SrBi2ZrO6 [R3], at 4 GPa; DFT-HSE06; calculated smallest direct gap: 4.220 eV
Sc3YAl2N6 [P-3m1]; DFT-HSE06; calculated smallest direct gap: 2.167 eV
Ba3SiS5 [I4/mcm, No. 140]; DFT-PBEsol; calculated smallest direct gap: 2.074 eV
4H-tin disulfide, +2.25% shear strain between [1-100] and [0001]; HSE06+D3(BJ); calculated smallest direct gap: 2.408 eV [observed: unstrained SnS2 (CdI2 type, P-3m1): smallest direct gap 2.88 eV (single crystal, forbidden direct transitions, optical absorption)]
Al2S2IBr [Cm, No. 8]; r2SCAN+D3(BJ); calculated smallest direct gap: 2.291 eV
Zr2PbGeS6Se2 [Cm, No. 8], +1% biaxial strain in the (100) plane; HISS; calculated smallest direct gap: 1.613 eV
Ga4C3 [R-3m, No. 166], +1.6% biaxial strain in the (0001) plane; evGW0@PBEsol; calculated smallest direct gap: 1.903 eV
AlBN2 [Pc, No. 7], +1.5% uniaxial strain along [001], other dimensions held; GW (G₀W₀@HSE06); calculated smallest direct gap: 4.920 eV
YHCl2 [P63/mmc, No. 194]; HSE06+D3(BJ); calculated smallest direct gap: 5.335 eV
Sb2Se2Te [R3m, No. 160], -1% uniaxial strain along [0001]; DFT (LDA); calculated smallest direct gap: 0.405 eV
Ba3CaO4 [Cmmm]; TASK; calculated smallest direct gap: 3.097 eV
Ga2Al3N5 [R3m], at 2 GPa; revPBE0; calculated smallest direct gap: 5.038 eV [observed: Ga2Al3N5 (alloy, P63mc): band gap 5.0 eV (film, 10 K, band-edge photoluminescence peak)]
CsKRb2Li4Te4 [I4mm, No. 107]; GW (G₀W₀@PBEsol); calculated smallest direct gap: 3.579 eV
PbO2 (lead dioxide) [I4/m, No. 87], -3% uniaxial strain along [110]; DFT-r2SCAN; calculated smallest direct gap: 0.858 eV
GeB2ZrS3O3 [P1, No. 1]; DFT-HSE06; calculated smallest direct gap: 3.216 eV; Voigt–Reuss–Hill shear modulus: 19.90 GPa; Young's modulus E in the Hill approximation: 52.06 GPa; Poisson's ratio νH in the Hill approximation: 0.308; polycrystalline longitudinal elastic wave velocity vl: 4.811 km s⁻¹; isotropic aggregate VS: 2.535 km s⁻¹
WZ indium phosphide, +1.5% uniaxial strain along [1-100], other dimensions held; B3PW91; calculated smallest direct gap: 1.522 eV [observed: InP (P63mc): band gap 1.42 eV (nanostructure, 300 K, photoluminescence)]
ScAsO4 (scandium arsenate) [Cmmm, No. 65]; vdW-DF3-opt2; calculated smallest direct gap: 0.626 eV
Pb2Zn2Se3Te [Cm, No. 8]; DFT-r2SCAN; calculated smallest direct gap: 1.226 eV
Sr3PbTe4 [Pmmm, No. 47]; r2SCAN0; calculated smallest direct gap: 3.204 eV
KCuF2 [R-3m]; evGW0@r2SCAN; calculated smallest direct gap: 6.172 eV
NaCuHgGeSSe3 [P1, No. 1], on the lattice of NaCuHgSnSSe3; TASK; calculated smallest direct gap: 0.498 eV
InGa2P3 [Cmc21, No. 36], +2.4% biaxial strain in the (100) plane, other dimensions held; DSH; calculated smallest direct gap: 1.833 eV
Lu4SiGe3O14 [R-3m, No. 166]; DFT-HSE06; calculated smallest direct gap: 5.775 eV
HgZn3Se2Te2 [Pm, No. 6]; BEEF-vdW (remark: doubtful: the gap is so narrow that the bands may be crossed or inverted); calculated smallest direct gap: 0.049 eV